First-principles data

[DFT (PBEsol)] shcherbinaite (O5V2), +0.5% biaxial strain in the (001) plane: volume per atom = 12.7 A^3/atom; vs observed: unstrained O5V2 (Pmmn): volume 12.65 Å³/atom (diffraction)
[PBEsol+D3(BJ)+U] As2EuMg2 in P-3m1: volume per atom = 23.0 A^3/atom
[revTPSS] H2In2Sr in P-3m1: density of states within about 0.2 eV of the Fermi energy = 0.056 states/eV per atom
[DFT (LDA)] F4Rb2V in I4/mmm: total magnetic moment per atom = 0.00 Bohr magnetons per atom
[hybrid DFT (HSE06)] Au3Mg2Nb in P4/mmm: density of states within about 0.4 eV of the Fermi energy = 0.360 states/eV per atom
[GW (G₀W₀@PBE)] CaSe3Sr2 in P-3m1: computed bandgap = 3.58 eV
[DFT (PBEsol)] AsS2Sc in P1 (remark: doubtful): static relative permittivity = 17.2
[DFT (PBEsol)] CdMgSTe in Pmm2, -1.5% biaxial strain in the (100) plane: volume per atom = 27.8 A^3/atom
[DFT (PBEsol)] As5In6P in P-4m2: minimum optical phonon frequency ω_min at the Γ point (imaginary modes negative) = 38.31 cm-1, κl,avg (300 K) = 19.48 W/(m·K), κph(300 K) perpendicular to the c axis = 21.10 W/(m·K), average κL at room temperature (isotopically pure) = 19.51 W/(m·K)
[rev-vdW-DF2] AuCuRhZn in Pmmm: volume per atom = 14.2 A^3/atom
[DFT (PBEsol)] Y6N3S2O in C2/m: K0 = 137 GPa
[DFT (PBEsol)] AgInAt4 in I-4, -1.6% biaxial strain in the (001) plane: minimum optical phonon frequency ω_min at the Γ point (imaginary modes negative) = 19.94 cm-1